DFT results

| formula | space group | system | expt. | method | remark | result |
|---|---|---|---|---|---|---|
| ordered Al0.5In0.5GaO3 | Cm | - | - | MACE-MPA-0 (machine-learned potential) | - | V/N 11.4 A^3/atom |
| ordered In0.5Ga0.5Sb0.5As0.5 | I2_12_12_1 | - | - | PBEsol | - | V/N 28.2 A^3/atom |
| Sn2Si3Ge4C | P3m1 | at a pressure of 4 GPa | - | GFN1-xTB (tight binding) | - | V/N 21.3 A^3/atom |
| Ta3ZrC4 | Pmmm | - | - | PBE | - | ΔEf -0.74 eV atom⁻¹ |
| WVN2 | Pmm2 | under biaxial strain of +2.4% in the (001) plane | - | PBEsol | - | unit cell dimension a 2.811 Å; unit cell dimension b 2.868 Å; unit cell dimension c 4.764 Å; calculated density 11.36 g/cm³; mean distance to the closest neighbouring atom 2.121 Å; minimum first-shell coordination distance d_min of V 2.117 Å |
| thortveitite-type scandium disilicate | - | under biaxial strain of +2% in the (001) plane | - | PBE | - | strain-induced change in total energy 6.351 meV per atom; mean in-plane stress σ∥ (positive = tensile) 4.399 GPa |
| lanthanum lutetium oxide | P3m1 | +1.6% uniaxial strain parallel to [0001] | - | PBE | - | strain-induced change in total energy 1.111 meV per atom; longitudinal stress in uniaxial tension (+) or compression (−) 1.692 GPa |
| Sn3HfO8 | C2/m | under biaxial strain of +2.4% in the (001) plane | - | HSE06@PBE | - | calculated direct gap Eg,dir 3.469 eV |
| ordered Ba0.5Sr0.5TiO3 | Cm | - | Ba0.5Sr0.5TiO3 (alloy, Pm-3m): smallest direct gap = 3.96 eV (film, optical transmittance) | HSE06 | - | calculated direct gap Eg,dir 3.717 eV |
| SnGe2N4 | Imma | - | - | PET-OMAD-S (machine-learned potential) | without LO-TO splitting | highest Γ-point phonon frequency 770 cm-1 |
| ScGe2SbTe5 | P3m1 | -3% biaxial strain in the (0001) plane | - | rev-vdW-DF2 | - | perpendicular strain ε⊥ along the (0001) normal 2.408 % |
| ordered Ga0.5Al0.5N | R-3m | under biaxial strain of -1% in the (0001) plane | - | PBEsol | - | strain-induced change in total energy 3.762 meV per atom; mean in-plane stress σ∥ (positive = tensile) -6.745 GPa |